Calculations on rhombohedral GaAlO$_3$ (No. 146) ((0001) biaxial strain, ε = +2%) with PBE+D3 yield a hole effective mass (harmonic mean over directions) of 1.642 mₑ.
Calculations on Bi4S3Te3 (R3m) (+2% uniaxial strain along [1-100]) with PBE+D3(BJ) (remark: doubtful: the gap is so narrow that the bands may be inverted) yield a hole effective mass (harmonic mean over directions) of 0.477 mₑ.
Calculations on tetragonal RuNiZnSn (No. 99) with GGA-PBE yield a mass density of 9.711 g/cm^3, a ⟨d$_{NN}$⟩ of 2.656 Å, an a-axis lattice constant of 3.179 Å, a unit-cell edge length c of 5.819 Å and a Ru-site bond length averaged over the 13 nearest neighbours of 2.839 Å.
With r²SCAN, we obtain for trigonal FeHg$_2$F$_6$ (No. 164) a magnetization M of 0.49 μB per atom.
Calculations on Li2Cr3BiO8 (R-3m) with PBE+U yield an a-axis lattice constant of 6.027 Å and a unit-cell edge length c of 15.47 Å.
With rev-vdW-DF2, we obtain for GeBi4Te7 (P-3m1) (-1% uniaxial strain along [0001]) an a-axis lattice constant of 4.397 Å, a unit-cell edge length c of 23.81 Å, a mass density of 7.505 g/cm^3, a ⟨d$_{NN}$⟩ of 3.077 Å, a shortest Ge nearest-neighbour distance of 3.019 Å and a first-shell Ge bond distance (max.) of 3.019 Å. Experiment gives unstrained GeBi4Te7 (GeSb4Te7 type, trigonal, P-3m1) a = 4.36 Å. Experiment gives unstrained GeBi4Te7 (trigonal, P-3m1) a density of 7.638 g/cm³ (from X-ray cell).
With GGA-PBEsol, we obtain for monoclinic IrCoSi$_2$ (No. 4) ((001) biaxial strain, ε = +3.6%) an a-axis lattice constant of 4.732 Å, a lattice parameter b of 4.764 Å, a unit-cell edge length c of 4.414 Å, a mass density of 10.26 g/cm^3, a ⟨d$_{NN}$⟩ of 2.358 Å and a shortest Co nearest-neighbour distance of 2.290 Å.
Calculations on monoclinic indium metaphosphate (No. 9) with r²SCAN yield a computed VBM–CBM gap of 5.07 eV. When InP3O9 (phase not stated) is measured, the band gap is 5.6 eV.
With SevenNet-0 (machine-learned potential), we obtain for monoclinic WSiC$_2$ (No. 8) a lowest Γ-point phonon frequency excluding acoustic modes (imaginary reported as negative) of 73.53 cm-1.
With AM05, we obtain for tetragonal Fe$_2$Co$_3$Ag$_3$ (No. 99) (uniaxial [100] strain of +2.4%) (remark: doubtful) a spin polarization near the Fermi level of -52.30 %.
With GFN1-xTB (tight binding), we obtain for trigonal Ru$_6$Ir (No. 164) ((10-10) biaxial strain, ε = +1.6%) a mean atomic volume of 14.6 Å3/atom.
With PET-OMat-S (machine-learned potential), we obtain for B6P (R-3m) a mean atomic volume of 8.8 Å3/atom.
Calculations on Au5HI4 (I4/mmm) with GGA-PBEsol (remark: doubtful: it includes the strain energy of another functional's geometry) yield a formation enthalpy of 0.02 eV atom⁻¹.
With LDA, we obtain for monoclinic MnPtS$_2$ (No. 12) (remark: doubtful: it includes the strain energy of another functional's geometry) a formation enthalpy of -0.38 eV atom⁻¹.
Calculations on tetragonal RuPt$_2$Ni (No. 123) (uniaxial [110] strain of -3.6%, laterally clamped) with GGA-PBE (remark: without LO-TO splitting) yield a highest phonon wavenumber at q = 0 (without LO–TO splitting) of 232 cm-1.
With GGA-PBE, we obtain for tetragonal Sr$_2$ZrTiO$_6$ (No. 99) a mass density of 5.039 g/cm^3, a ⟨d$_{NN}$⟩ of 2.110 Å, an a-axis lattice constant of 4.038 Å, a unit-cell edge length c of 8.292 Å and a d$_{min}$(Ti–any atom) of 1.809 Å.
Calculations on hexagonal Ga$_2$AlSb$_3$ (No. 186) with PW91 (remark: doubtful: it includes the strain energy of another functional's geometry) yield a ΔE relative to the P3m1 ordered structure (17% unlike pairs) of 0.684 meV per atom.
Calculations on tetragonal GaAl$_2$PAs$_2$ (No. 119) ((001) biaxial strain, ε = +2%) with PBE+D3(BJ) yield a computed VBM–CBM gap of 1.20 eV.
With MACE-MPA-0 (machine-learned potential), we obtain for tetragonal SnWO$_5$ (No. 107) (remark: without LO-TO splitting) a highest phonon wavenumber at q = 0 (without LO–TO splitting) of 929 cm-1.
With GGA-PBE, we obtain for monoclinic InGaAlN$_3$ (No. 8) (remark: doubtful) a hole effective mass (harmonic mean over directions) of 0.417 mₑ.
Calculations on tetragonal RuCoAl$_2$ (No. 123) ((001) biaxial strain, ε$_∥$ = -2.4%, ε$_⊥$ = 0) with SevenNet-l3i5 (machine-learned potential) yield an E$_{strain}$ of 21.91 meV per atom and a direction-averaged in-plane stress σ$_{ip}$ (positive for tension) of -12.21 GPa.
Calculations on tetragonal CoGa$_3$ (No. 136) (uniaxial [100] strain of -1%) with GGA-PBE yield a unit-cell edge length c of 6.512 Å, a mass density of 7.005 g/cm^3, a ⟨d$_{NN}$⟩ of 2.372 Å, a shortest Ga nearest-neighbour distance of 2.359 Å, a first-shell Ga bond distance (max.) of 2.906 Å and an avg. transverse strain ε$_T$ of 0.286 %. Measurements on unstrained CoGa3 (P42/mnm) find a = 6.26, c = 6.26 Å (diffraction).
With PET-OMat-S+D3(BJ) (machine-learned potential), we obtain for β-Si3N4 (P63/m) (-2% biaxial strain in the (0001) plane) an E$_{strain}$ of 14.32 meV per atom and a direction-averaged in-plane stress σ$_{ip}$ (positive for tension) of -11.16 GPa.
Calculations on trigonal Pt$_3$In$_5$Al (No. 156) (uniaxial [0001] strain of -1%) with GGA-PBEsol yield a density of states within about 0.2 eV of the Fermi energy of 0.383 states/eV per atom and an applied uniaxial stress (σ > 0 for tension) of -0.938 GPa.